Benchmark for Ce5C2Cl9 (P-1)

Volume. Calculations give 24.32 Å³/atom with r2SCAN+U. Measurements give 23.93 Å³/atom (diffraction).